crystal, space group, system, method, result, experiment
Rb2NbO3F, Cm, -, r2SCAN, energy above the lowest-energy combination of other phases -14 meV/atom, -
tetragonal BeSi₂As₂, "I4₁/amd, No. 141", -, "PBEsol, quasi-harmonic to first order", "direction-averaged linear CTE at 300 K from PBEsol 3.8 10⁻⁶/K; mean linear CTE (300–1000 K, PBEsol) 5.1 10⁻⁶/K; Grüneisen γ (PBEsol, 300 K) 0.54; a-axis thermal expansion coefficient at 300 K (PBEsol) 3.5 10⁻⁶/K; PBEsol linear thermal expansion coefficient along the b axis at 300 K 3.5 10⁻⁶/K; c-axis coefficient of thermal expansion αc at 300 K calculated with PBEsol 4.4 10⁻⁶/K", -
LaAuO3, Pnma, -, r2SCAN, energy above the lowest-energy combination of other phases 96 meV/atom, -
monoclinic Y₈C₆I₉, "C2/m, No. 12", -, r2SCAN+rVV10, crystallographic density Dx 5.24 g/cc; energy above the lowest-energy combination of other phases 14 meV/atom; cohesive energy 5.24 eV per atom; Fermi-level density of states 0.16 per eV per atom, -
hexagonal KSnSb, "P6₃mc, No. 186", -, r2SCAN+rVV10, volume per atom 36 Å^3/atom, volume = 35.89 Å³/atom (diffraction)
WS2, P31m, -, r2SCAN+rVV10, volume per atom 19 Å^3/atom, WS2 (R3m): volume = 17.74 Å³/atom (diffraction)
monoclinic NaGeSbO₅, "C2/c, No. 15", -, "a calculation of effective masses (r2SCAN on HSE06's structure, without spin-orbit coupling)", effective hole mass mh* along the direction of smallest mass 1.93 m₀; maximum eigenvalue of the hole effective-mass tensor 6.72 m₀; VB1–VB2 splitting at the VBM 0.40 eV; smallest vertical gap to the next band up among states near the conduction band edge 2.85 eV; smallest separation ΔE_min to the next band for near-edge hole states 0.24 eV, -
tetragonal CaMnNiGe₂, "P4/nmm, No. 129", -, "r2SCAN, from the Fermi surface", mean plasma energy ħω_p 3.31 eV, -
HgZn4O5, C2/c, temperature: 300, "Boltzmann equation in PET-MAD, on a structure that the potential relaxed and DFT didn't", "directionally averaged lattice contribution to the thermal conductivity at 300 K (MLFF + BTE) 10.19 W/(m K); κph at 300 K along the most thermally conductive direction, from the BTE using a machine learning potential (MLP) 12.52 W/(m K); phonon thermal conductivity κph in the direction where it is lowest, from the Boltzmann equation with an ML potential at 300 K 6.41 W/(m K); κL,max/κL,min at 300 K (MLIP, BTE) 1.95; isotopically pure mean κL at 300 K (MLIP, BTE) 10.64 W/(m K); average phonon linewidth-to-frequency ratio at 300 K from the Boltzmann transport equation with a machine-learned interatomic potential 1.0 %", -
trigonal Tc₂RuC, "P3̄m1, No. 164", -, r2SCAN, crystallographic density Dx 10.81 g/cc; energy above the lowest-energy combination of other phases 38 meV/atom; cohesive energy 6.65 eV per atom; Fermi-level density of states 0.51 per eV per atom, -
RuPdAl2, Fm-3m, -, r2SCAN, crystallographic density Dx 8.02 g/cc; energy above the lowest-energy combination of other phases 56 meV/atom; cohesive energy 5.24 eV per atom; Fermi-level density of states 0.36 per eV per atom, -
trigonal SrMg₂P₂, "P3̄m1, No. 164", -, r2SCAN+rVV10, computed band gap Eg 1.8 eV, -